Q: What does r2SCAN+rVV10 give for rhombohedral As1 Sb1 Se2 Te1 [R3m]?
A: The atomic volume is 27 Å3/atom.

Task: estimate the DFT-r2SCAN result for orthorhombic Sn6 Sr2 Zn3 [Cmcm].
Answer: atomic volume 26 Å3/atom

Task: estimate the DFT-r2SCAN result for orthorhombic Cr4 Si5 Ti2 [Ibam].
Answer: atomic volume 13 Å3/atom

Task: estimate the r2SCAN+rVV10 result for In2S3 [Imm2].
Answer: atomic volume 26 Å3/atom
Experiment gives In2S3 (R-3c) a volume of 21.83 Å³/atom (diffraction).

Task: estimate the r2SCAN+rVV10 result for monoclinic Cu1 Nb1 Te2 [P21/m].
Answer: atomic volume 22 Å3/atom

Task: estimate the DFT-r2SCAN result for NaAl(CO3)(OH)2 [Imma].
Answer: atomic volume 10 Å3/atom
When it is measured, the volume is 9.84 Å³/atom (diffraction).

Q: What does DFT-r2SCAN give for ν-neodymium orthoborate?
A: The atomic volume is 12 Å3/atom.
Experiment gives it a volume of 12.10 Å³/atom (293 K, diffraction).

Task: estimate the DFT-r2SCAN result for Chevrel-phase YMo6S8.
Answer: atomic volume 18 Å3/atom

Q: What does r2SCAN+U give for monoclinic Cr1 Fe5 O24 P6 [C2/m]?
A: The atomic volume is 11 Å3/atom.

Q: What does DFT-r2SCAN give for monoclinic Co4 Ga1 Y4 [C2/m]?
A: The atomic volume is 20 Å3/atom.

Q: What does DFT-HSE06 give for rhombohedral cobalt trifluoride [R-3c]?
A: The atomic volume is 13 Å3/atom.
In the lab, it shows a volume of 12.09 Å³/atom (diffraction).

Q: What does DFT-r2SCAN give for monoclinic K6 O1 S6 Si2 [P21/c]?
A: The atomic volume is 26 Å3/atom.

Task: estimate the r2SCAN+U result for triclinic Mn1 O11 P4 [P-1].
Answer: atomic volume 13 Å3/atom
As measured, it has a volume of 12.91 Å³/atom (diffraction).

Task: estimate the DFT-r2SCAN result for PaPt2Al [P63/mmc].
Answer: atomic volume 19 Å3/atom

Q: What does DFT-r2SCAN give for tetragonal Mn4 Sn7 Tm4 [I4/mmm]?
A: The atomic volume is 22 Å3/atom.
Experiment gives it a volume of 21.54 Å³/atom (diffraction).

Q: What does r2SCAN+rVV10 give for monoclinic C3 Ca2 [C2/m]?
A: The atomic volume is 14 Å3/atom.